Calculated properties

In experiments on unstrained MgCu2 (Fd-3m), the volume is 14.42 Å³/atom (diffraction). DFT (PBEsol) gives MgCu2 (space group Fd-3m) (-0.75% biaxial strain in the (111) plane) a volume of 13.8 Å³/atom. CHGNet 0.3.0 (machine-learned potential) predicts that ScGaZnO<sub>4</sub> (space group R3m, No. 160) has a volume of 11.7 Å³/atom.